hybrid DFT (HSE06) predicts that A15 Mo₃Al has a cell parameter a of 4.918 Å. As measured, it has a = 4.95 Å (A15). BEEF-vdW gives Na₂Be₄(B₂O₅)(BO₃)₂ in P1, no. 1 a cell parameter a of 8.934 Å, a b of 12.928 Å, a lattice parameter c of 15.406 Å, an interaxial angle alpha of 89.99 deg, an angle between the a and c axes of 89.98 deg and a unit-cell parameter γ of 69.71 deg. OFR2 gives cubic Laves phase HoIr₂ a cell parameter a of 7.478 Å. Experiment gives it a = 7.503 Å (diffraction). HSE06+D3 predicts that Ca₃Ga₃TaSi₂O₁₄ in P321, no. 150 has a cell parameter a of 8.039 Å and a lattice parameter c of 4.951 Å. Measurements on it find a = 8.112, c = 4.986 Å (diffraction). hybrid DFT (HSE06) gives cotunnite (PbCl₂) in Pnma, no. 62 a cell parameter a of 7.767 Å, a b of 4.555 Å and a lattice parameter c of 9.400 Å. As measured, it has a = 7.608, b = 4.525, c = 9.03 Å (on the paper's own axes). BEEF-vdW gives Tl₂TeI₆ in P2₁/c, no. 14 a cell parameter a of 8.193 Å, a b of 8.746 Å, a lattice parameter c of 14.224 Å and an angle between the a and c axes of 124.49 deg. Experiment gives Tl2TeI6 (P21/c) a = 7.765, b = 8.174, c = 13.756 Å (X-ray powder diffraction, on the paper's own axes). DFT (PBE) predicts that cristobalite-type BPO₄ has a cell parameter a of 4.435 Å and a lattice parameter c of 6.708 Å. In experiments on it, a = 4.345, c = 6.641 Å (powder, 295 K, X-ray diffraction). rev-vdW-DF2 gives mercury indium sulfide (HgIn₂S₄) in Fd-3m, no. 227 a cell parameter a of 10.976 Å. In the lab, HgIn2S4 (Fd-3m) shows a = 10.812 Å. revTPSS predicts that antifluorite Mg2Ge in Fm-3m has a cell parameter a of 6.368 Å. When it is measured, a = 6.384 Å (antifluorite). MS2 predicts that zinc bromide (ZnBr₂) in I4₁/acd, no. 142 has a cell parameter a of 12.044 Å and a lattice parameter c of 21.318 Å. Measurements on it find a = 11.389, c = 21.773 Å (diffraction). SCAN predicts that C15 Laves phase CeIr₂ has a cell parameter a of 7.528 Å. In the lab, it shows a = 7.571 Å (C15 Cu2Mg type). r²SCAN+rVV10 gives paramelaconite (Cu₄O₃) a cell parameter a of 5.765 Å and a lattice parameter c of 9.849 Å. Experimentally, it has a = 5.84, c = 9.93 Å (paramelaconite, tetragonal). vdW-DF2 predicts that SnGeS₃ in P2₁/c, no. 14 has a cell parameter a of 7.595 Å, a b of 10.942 Å, a lattice parameter c of 7.126 Å and an angle between the a and c axes of 106.05 deg. As measured, SnGeS3 (P21/c) has b = 10.22, c = 6.873 Å (on the paper's own axes). DFT-LDA predicts that Re4Si7 in Cm has a cell parameter a of 22.961 Å, a b of 3.115 Å, a lattice parameter c of 8.241 Å and an angle between the a and c axes of 92.72 deg. r²SCAN0 gives tetragonal Heusler Rh₂FeSn a cell parameter a of 4.145 Å and a lattice parameter c of 6.858 Å. In the lab, Rh2FeSn (I4/mmm) shows a = 4.15, c = 6.91 Å. revPBE+D3 predicts that α-P₄S₃ has a cell parameter a of 9.993 Å, a b of 9.135 Å and a lattice parameter c of 13.058 Å. When it is measured, a = 10.456, b = 9.548, c = 13.625 Å (diffraction, on the paper's own axes). rVV10 gives zircon TbVO₄ a cell parameter a of 7.220 Å and a lattice parameter c of 6.373 Å. In the lab, TbVO4 (I41/amd) shows a = 7.15, c = 6.31 Å (diffraction). DFT (PBE) predicts that barium cobalt tungsten oxide (Ba₂CoWO₆) in Fm-3m, no. 225 has a cell parameter a of 8.154 Å. Experiment gives it a = 8.108 Å (diffraction). r²SCAN+rVV10 predicts that C15 NdIr₂ has a cell parameter a of 7.620 Å. Experiment gives NdIr2 (Fd-3m) a = 7.605 Å (diffraction). DFT (PBEsol) predicts that GdPt2 in Fd-3m has a cell parameter a of 7.617 Å. Experimentally, GdPt2 (Fd-3m) has a = 7.577 Å (C15 Cu2Mg type). AM05 gives RuO2 in Pa-3 a cell parameter a of 4.815 Å. In experiments on RuO2 (Pa-3), a = 4.859 Å (time-of-flight neutron powder diffraction). B3LYP predicts that strontium iron oxide (SrFe₁₂O₁₉) in P6₃/mmc, no. 194 has a cell parameter a of 5.921 Å and a lattice parameter c of 23.267 Å. Experiment gives it a = 5.89, c = 23.04 Å (M-type hexagonal ferrite, 298 K). revTPSS predicts that rock-salt BaTe in Fm-3m has a cell parameter a of 7.038 Å. In the lab, it shows a = 6.99 Å (rock-salt, 298 K). DFT (PBE) predicts that Rb₃Sb₂Br₉ in P-3m1, no. 164 has a cell parameter a of 8.028 Å and a lattice parameter c of 9.840 Å. Experiment gives it a = 7.939, c = 9.718 Å (diffraction). rVV10 gives cubic SrF₂ in Fm-3m, no. 225 a cell parameter a of 5.825 Å. In experiments on it, a = 5.8 Å (cubic, 300 K). DFT-LDA predicts that YNiGe3 in Cmmm has a cell parameter a of 4.015 Å, a b of 21.222 Å and a lattice parameter c of 3.999 Å. Measurements on it find a = 4.054, b = 21.52, c = 4.062 Å (orthorhombic SmNiGe3-type, 300 K, Cmmm setting, powder x-ray diffraction with Si reference, on the paper's own axes). hybrid DFT (HSE06) gives Na₂In₂GeSe₆ in Cc, no. 9 a cell parameter a of 12.738 Å, a b of 8.355 Å, a lattice parameter c of 12.990 Å and an angle between the a and c axes of 108.39 deg. DFT (r2SCAN) gives dolerophanite (Cu₂O(SO₄)) a cell parameter a of 9.369 Å, a b of 6.315 Å, a lattice parameter c of 7.661 Å and an angle between the a and c axes of 122.49 deg. In the lab, it shows a = 9.37, b = 6.319, c = 7.639 Å (on the paper's own axes). optB86b-vdW predicts that EuCdGeSe4 in Ama2 has a cell parameter a of 10.635 Å, a b of 10.469 Å and a lattice parameter c of 6.710 Å. When EuCdGeSe4 (Ama2) is measured, a = 10.752, b = 10.627, c = 6.674 Å (293 K, X-ray diffraction, on the paper's own axes). DFT (PBEsol) gives rock salt CdO a cell parameter a of 4.689 Å. Measurements on it find a = 4.7 Å. DFT-LDA predicts that CdMoTeO₆ in P-42₁m, no. 113 has a cell parameter a of 5.201 Å and a lattice parameter c of 8.754 Å. When CdMoTeO6 (P-421m) is measured, a = 5.286 Å (tetragonal). r²SCANh gives nickel boride (Ni₃B) in Pnma, no. 62 a cell parameter a of 5.090 Å, a b of 6.559 Å and a lattice parameter c of 4.336 Å. As measured, it has a = 5.227, b = 6.613, c = 4.39 Å (powder XRD, on the paper's own axes).